First-principles data

With r²SCAN, we obtain for tetragonal La2Pd2In [P4/mbm] an a-axis lattice constant of 7.921 angstrom and a unit-cell parameter c of 3.963 angstrom.

Experimentally, YHg (Pm-3m) has a = 3.68 Å (diffraction). With RPBE, we obtain for cubic YHg [Pm-3m] an a-axis lattice constant of 3.769 angstrom.

Calculations on indium- and tungsten-doped TiO2 anatase (2 In and 1 W in place of titanium in 8 formula units) (most stable configuration found, fully relaxed cell, P1 symmetry, ideal anatase axes with a ≤ b) with r2SCAN+rVV10 (remark: not checked against measurements) yield a cell parameter a of 3.837 angstrom, a unit-cell dimension b of 3.848 angstrom, a unit cell parameter c of 9.966 angstrom, a volume per f.u. of 36.78 Å³ and a largest deviation of α, β or γ from 90° of 0.5 °.

Calculations on (Al + Sb)-doped rutile TiO2 (8-f.u. cell, Ti sites substituted with 2 Al and 2 Sb) (lowest arrangement found, stress-free, space group Cmmm, the ideal rutile cell's axes a ≤ b) with DFT-LDA (remark: not checked against measurements) yield a cell parameter a of 4.545 angstrom, a unit-cell dimension b of 4.545 angstrom, a unit cell parameter c of 2.939 angstrom, a volume per f.u. of 30.35 Å³ and a largest deviation of α, β or γ from 90° of 0.1 °.

With r²SCAN, we obtain for zinc-doped ZrO2 in the polar Pca2_1 phase, Zn on 3.12% of cation sites with compensating V_O on 1.56% of O sites ((111) epitaxial film, -2% biaxial strain, alloy modeled by one Zr31ZnO63 SQS) (remark: not checked against measurements) a unit-cell parameter a of 5.238 angstrom, a cell length b of 5.039 angstrom and a c lattice parameter of 5.077 angstrom.

Calculations on Ba/Nb co-substituted Pca2₁ ZrO2 (Ba on 3.12% of cation sites, Nb on 6.25% of cation sites) (relaxed lattice parameters and positions (zero stress), one Zr29Nb2BaO64 SQS, no configurational averaging) with r2SCAN+rVV10 (remark: not checked against measurements) yield a unit-cell parameter a of 5.288 angstrom, a cell length b of 5.077 angstrom and a c lattice parameter of 5.101 angstrom.

Calculations on chromium-doped HfO2 in the polar Pca2_1 phase, Cr on 12.5% of cation sites with compensating V_O on 3.12% of O sites (relaxed lattice parameters and positions (zero stress), one Hf28Cr4O62 SQS, no configurational averaging) with GGA-PBEsol (remark: not checked against measurements) yield a unit-cell parameter a of 5.200 angstrom, a cell length b of 4.988 angstrom and a c lattice parameter of 5.039 angstrom.

With r²SCAN, we obtain for orthorhombic SrAu3Al2 [Pnma] (lattice constants b < c < a) an a-axis lattice constant of 13.212 angstrom, a unit cell dimension b of 5.515 angstrom and a unit-cell parameter c of 6.900 angstrom.

With r²SCAN, we obtain for Zn and Zr co-doped wurtzite GaN (25% and 25% of cation sites, respectively) (relaxed lattice parameters and positions (zero stress), one Ga24Zn12Zr12N48 SQS, no configurational averaging) (remark: not checked against measurements) a unit-cell parameter a of 3.325 angstrom and a c lattice parameter of 5.217 angstrom.

Calculations on polar orthorhombic (Pca21) HfO2 with Sc on 12.5% of the cation sites and F on 6.25% of the anion sites (relaxed lattice parameters and positions (zero stress), one Hf28Sc4O60F4 SQS, no configurational averaging) with HSE (remark: not checked against measurements) yield a unit-cell parameter a of 5.242 angstrom, a cell length b of 5.034 angstrom and a c lattice parameter of 5.074 angstrom.

Calculations on a rutile cell of 16 TiO2 formula units with 2 Ti replaced with Al and 1 O atom removed (epitaxial (100) film at a biaxial strain of +2%, most stable of the arrangements tested, P1 structure, in the ideal rutile frame) with DFT-LDA (remark: not checked against measurements; the rutile cell can't hold a distortion that may lower it) yield a cell parameter a of 4.429 angstrom, a unit-cell dimension b of 4.627 angstrom, a unit cell parameter c of 2.971 angstrom, a volume per f.u. of 30.43 Å³ and a largest deviation of α, β or γ from 90° of 1.0 °.

Calculations on zinc blende AlN with Yb on 8.33% of the cation sites (stress-free, one quasi-random Al44Yb4N48 cell) with r²SCAN (remark: not checked against measurements) yield a unit-cell parameter a of 4.435 angstrom.

Measurements on TaRu (P4/mmm) find a = 3.155, c = 3.206 Å (diffraction). With r²SCAN, we obtain for β′-TaRu (remark: the lattice has imaginary phonons at 295 K in one or more functionals) an a-axis lattice constant of 3.044 angstrom and a unit-cell parameter c of 3.395 angstrom.

With r2SCAN+rVV10, we obtain for rock salt AlN with Mg on 25% of the cation sites and Si on 25% of the cation sites (stress-free, one quasi-random Al24Mg12Si12N48 cell) (remark: not checked against measurements) a unit-cell parameter a of 4.056 angstrom.

With r2SCAN+rVV10, we obtain for rutile TiO2–SiO2 with (100) superlattice ordering (5/1 cation-layer sequence, stress-free, sp. gr. P2/m, ideal rutile axis convention) (remark: not checked against measurements) a cell parameter a of 4.544 angstrom, a unit-cell dimension b of 4.504 angstrom, a unit cell parameter c of 2.904 angstrom, a volume per f.u. of 29.71 Å³ and a largest deviation of α, β or γ from 90° of 0.4 °.

With DFT-LDA, we obtain for layered hexagonal Ga0.75Sc0.25N doped with 12.5 cat% Lu, held flat (relaxed lattice parameters and positions (zero stress), one Ga30Sc12Lu6N48 SQS, no configurational averaging) (remark: not checked against measurements) a unit-cell parameter a of 3.459 angstrom and a c lattice parameter of 4.536 angstrom.

With r²SCAN, we obtain for wurtzite-structure GaN with 41.7% of its cation sites occupied by Sc ((0001) epitaxial film, +1% biaxial strain, alloy modeled by one Ga28Sc20N48 SQS) (remark: not checked against measurements) a unit-cell parameter a of 3.371 angstrom and a c lattice parameter of 5.137 angstrom.

Calculations on calcium-doped ZrO2 in the polar Pca2_1 phase, Ca on 3.12% of cation sites with compensating V_O on 1.56% of O sites ((001) epitaxial film, -2% biaxial strain, alloy modeled by one Zr31CaO63 SQS) with DFT-LDA (remark: not checked against measurements) yield a unit-cell parameter a of 5.110 angstrom, a cell length b of 4.920 angstrom and a c lattice parameter of 5.126 angstrom.

With DFT-LDA, we obtain for rutile TiO2 with 1 Zr for Ti in 8 formula units ((110) film at 0% biaxial strain, space group C2/m, the ideal rutile cell's axes a ≤ b) (remark: not checked against measurements; for one orientation of the dopants) a cell parameter a of 4.589 angstrom, a unit-cell dimension b of 4.589 angstrom, a unit cell parameter c of 2.960 angstrom, a volume per f.u. of 31.17 Å³ and a largest deviation of α, β or γ from 90° of 0.5 °.

With GGA-PBEsol, we obtain for Li and Al co-doped wurtzite ZnO (16.7% and 16.7% of cation sites, respectively) (relaxed lattice parameters and positions (zero stress), one Zn32Li8Al8O48 SQS, no configurational averaging) (remark: not checked against measurements) a unit-cell parameter a of 3.190 angstrom and a c lattice parameter of 5.104 angstrom.

Calculations on Ca and Ge co-doped wurtzite AlN (25% and 25% of cation sites, respectively) (relaxed lattice parameters and positions (zero stress), one Al24Ca12Ge12N48 SQS, no configurational averaging) with r²SCAN (remark: not checked against measurements) yield a unit-cell parameter a of 3.285 angstrom and a c lattice parameter of 5.195 angstrom.

Calculations on layered hexagonal Al0.75Sc0.25N doped with 16.7 cat% Y, held flat (relaxed lattice parameters and positions (zero stress), one Al28Sc12Y8N48 SQS, no configurational averaging) with r²SCAN (remark: not checked against measurements) yield a unit-cell parameter a of 3.514 angstrom and a c lattice parameter of 4.448 angstrom.

Calculations on polar orthorhombic (Pca21) HfO2 ((001)-oriented film, -3% biaxial strain) with r²SCAN (remark: not checked against measurements) yield a unit-cell parameter a of 5.089 angstrom, a cell length b of 4.879 angstrom and a c lattice parameter of 5.161 angstrom.

Calculations on HfNi3 [P63/mmc] with r²SCAN yield an a-axis lattice constant of 5.232 angstrom and a unit-cell parameter c of 4.245 angstrom.

With r²SCAN, we obtain for layered hexagonal (held flat) AlN with Zn on 6.25% of the cation sites and Mo on 2.08% of the cation sites (stress-free, one quasi-random Al44Zn3MoN48 cell) (remark: not checked against measurements) a unit-cell parameter a of 3.301 angstrom and a c lattice parameter of 4.199 angstrom.

Calculations on rock salt Al0.75Sc0.25N with B on 4.17% of the cation sites (stress-free, one quasi-random Al34Sc12B2N48 cell) with r2SCAN+rVV10 (remark: not checked against measurements) yield a unit-cell parameter a of 4.176 angstrom.

Calculations on polar orthorhombic (Pca21) ZrO2 with Y on 6.25% of the cation sites and Nb on 6.25% of the cation sites ((001) film at +2% biaxial strain, one quasi-random Zr28Y2Nb2O64 cell) with GGA-PBEsol (remark: not checked against measurements) yield a unit-cell parameter a of 5.367 angstrom, a cell length b of 5.160 angstrom and a c lattice parameter of 5.021 angstrom.

With DFT-LDA, we obtain for layered hexagonal Al0.67Sc0.33N doped with 12.5 cat% In, held flat (relaxed lattice parameters and positions (zero stress), one Al26Sc16In6N48 SQS, no configurational averaging) (remark: not checked against measurements) a unit-cell parameter a of 3.459 angstrom and a c lattice parameter of 4.326 angstrom.

With GGA-PBEsol, we obtain for layered hexagonal GaN doped with 50 cat% Sc, held flat (in-plane lattice fixed to that of wurtzite (0001) at +2% biaxial strain, one Ga24Sc24N48 special quasirandom structure) (remark: not checked against measurements) a unit-cell parameter a of 3.448 angstrom and a c lattice parameter of 4.583 angstrom.

Calculations on TiO2 in the anatase structure ((001) film strained 50% of the way to the lattice of LaNiO3, space group I41/amd, the ideal anatase cell's axes a ≤ b) with r2SCAN+rVV10 (remark: not checked against measurements) yield a cell parameter a of 3.790 angstrom, a unit-cell dimension b of 3.790 angstrom, a unit cell parameter c of 9.472 angstrom and a volume per f.u. of 34.02 Å³.

With DFT-LDA, we obtain for layered hexagonal (held flat) Al0.75Sc0.25N with compensating vacancies on 4.17% of the cation sites and compensating vacancies on 4.17% of the N sites (relaxed lattice parameters and positions (zero stress), one Al34Sc12N46 SQS, no configurational averaging) a unit-cell parameter a of 3.374 angstrom and a c lattice parameter of 4.224 angstrom.

With r2SCAN+rVV10, we obtain for Ca and Hf co-doped wurtzite Al0.75Sc0.25N (4.17% and 4.17% of cation sites, respectively) (relaxed lattice parameters and positions (zero stress), one Al32Sc12Hf2Ca2N48 SQS, no configurational averaging) (remark: not checked against measurements) a unit-cell parameter a of 3.271 angstrom and a c lattice parameter of 5.023 angstrom.